Calculated properties

With DFT (PBEsol), we obtain for PdCo6 [C2/m] (-2% (100) biaxial strain) (remark: doubtful) an energy difference ΔE with respect to the unstrained lattice of 8.909 meV atom⁻¹.
Calculations on Ti2HfSr3O9 [P4/mmm] (-1% (100) biaxial strain) with DFT (r2SCAN) yield a c of 11.77 Å, a volumetric mass density of 6.049 g/cm^3, a mean nearest-neighbour distance of 2.114 Å, a shortest Hf–X distance (X in the first shell) of 1.977 Å, a distance from hafnium to the furthest atom in its first coordination sphere of 2.060 Å and a strain component in the direction normal to (100) of 0.548 %.
Calculations on VLa3O7 [Cmcm] with PBE+U yield an E_form of -3.46 eV/atom.
With LAK, we obtain for Al2GaInSb4 [P1] (Cm chemical order, 54% hetero-pairs) a computed Eg of 0.88 eV.
Calculations on SnSe [P6_3/mmc] with r²SCAN+rVV10 yield a vL (polycrystal) of 3.724 km/s, a transverse elastic wave velocity in the polycrystal of 1.997 km/s and an elastic-constant Debye temperature TD of 221.3 K. Experiment gives SnSe (Pnma) a longitudinal speed of sound of 2730 m/s, or 2.73 km/s (ultrasonic pulse echo), a transverse speed of sound of 1.25 km/s (ultrasonic pulse echo) and a Debye temperature of 189 K (polycrystal, calorimetric, T^3 term of the low-temperature heat capacity).
Calculations on La3Si2 [P4/mbm] (-1.6% (001) biaxial strain) with DFT (r2SCAN) yield a mean density of states in a window of roughly ±0.2 eV centred on EF of 0.993 states/eV per atom, an energy difference ΔE with respect to the unstrained lattice of 6.105 meV atom⁻¹ and a ⟨σ∥⟩ (tension positive) of -2.142 GPa.
With PBE+U, we obtain for AlNiCsF6 [Imma] a volume of 14.8 Å³/atom.
With MACE-MPA-0 (machine-learned potential), we obtain for AlGaIn2O4 [P-6m2] a VRH shear modulus G of 64.50 GPa, a Young's modulus (Voigt–Reuss–Hill average) of 166.3 GPa, a second-order elastic constant C11 of 243.5 GPa, a second-order elastic constant C12 of 98.59 GPa, a second-order elastic constant C13 of 35.12 GPa and a second-order elastic constant C33 of 360.5 GPa.